Al5Ir4Rh (P4/mmm) | LAK | calculated band gap 0.0 eV
Zn3Ta2O8 (Cmce) | LDA+U | calculated band gap 3.6 eV; vs experiment: Zn3Ta2O8 (C2/c): band gap 4.5 eV (powder, UV-Vis diffuse reflectance)
MoWSi2C4 (P3m1) | HISS | calculated band gap 0.0 eV
Pb3Mg2S5 (R-3m), on the lattice of Pb3Cd2S5 | rMS-RPBEl | calculated band gap 1.0 eV
Mg6GeO8 (Fm-3m) | BLYP+D3 | calculated band gap 4.5 eV
PdAuZn (Cm), -1.5% biaxial strain in the (001) plane | HSEsol | calculated band gap 0.0 eV
CaCdSn2P4 (I-4) | HSE06 | calculated band gap 1.5 eV
Ag3AsSe4 (P-43m) | HSE06 (remark: doubtful) | calculated band gap 0.4 eV
HfSe (I41md) | HSE06 | calculated band gap 0.2 eV
TaIrSi (F-43m) | rSCAN | calculated band gap 1.0 eV
MgCd3Zn3S7 (R3m) | HSE06 | calculated band gap 2.6 eV
InGa2BSb3P (Cm) | optB86b-vdW | calculated band gap 0.0 eV
Sr2SbBr (I41/amd) | DSH | calculated band gap 2.0 eV
SnY2N (R-3m) | HSE06 | calculated band gap 0.0 eV
Ga2Pt3Sr (P6/mmm) | HSEsol+SOC | calculated band gap 0.0 eV
KH2I (Pmmn) | PBEsol0 | calculated band gap 6.0 eV
Al3GaN3P (Cm), -3% biaxial strain in the (010) plane | PBEsol | calculated band gap 0.4 eV
TlNa2PSe4 (I-42m) | HSE12s | calculated band gap 2.8 eV
GaScYN3 (P3m1), +0.5% uniaxial strain along [1-100] | HSE06 | calculated band gap 1.8 eV
W2RhC (P63/mmc) | PBEsol+DMFT | calculated band gap 0.0 eV
Mo2InSn3 (Fmm2) | HSE06 | calculated band gap 0.0 eV
CuLiNaPS4 (I-4), -0.8% biaxial strain in the (001) plane | HISS | calculated band gap 3.7 eV
ZnSnAs2 (zinc tin arsenide) (P-4m2) | HSEsol | calculated band gap 0.4 eV; vs experiment: ZnSnAs2 (sphalerite): band gap 0.7 eV (298 K, high-temperature form, approximate)
Ru5Si (P2/m) | HSEsol | calculated band gap 0.0 eV
ZrGeO4 (zirconium germanate) (Cmmm) | r2SCAN | calculated band gap 1.9 eV
ordered AlAs0.6Sb0.4 (Imm2), +2% biaxial strain in the (001) plane | r²SCAN0 | calculated band gap 2.3 eV
InAuIrHf (F-43m) | HSE12s+SOC | calculated band gap 0.0 eV
Ca2AsPS6 (R3), +1% biaxial strain in the (0001) plane | HSE12 | calculated band gap 3.8 eV
ordered K0.2Na0.8Br (R-3m) | HSE06 | calculated band gap 5.3 eV
AuYOSe (Cmme) | r²SCAN+SOC | calculated band gap 0.7 eV
PdCo3C (Pm-3m) | rSCAN | calculated band gap 0.0 eV
GaIn2Sc2La (I4/mmm) | WC | calculated band gap 0.0 eV